Calculated properties

β-Li2SO4 [P2_1/c] by DFT (r2SCAN) → cell parameter a 8.442 Å, b 4.946 Å, D_calc 2.236 g/cm^3, mean NN distance 1.604 Å, angle between the a and c axes of the conventional cell 107.7 deg, shortest interatomic distance 1.478 Å; vs measured: a = 8.474 Å (diffraction, on the paper's own axes), density = 2.22 g/cm³ (given as specific gravity)
ordered Hf0.5Zr0.5Se2 [P-3m1], neutral zirconium-site vacancy, 24-atom supercell by PBE+D3(BJ) → avg. 1NN radial relaxation around the defect (+ outward, − inward) -0.060 Å, largest atomic shift in the host crystal 0.073 Å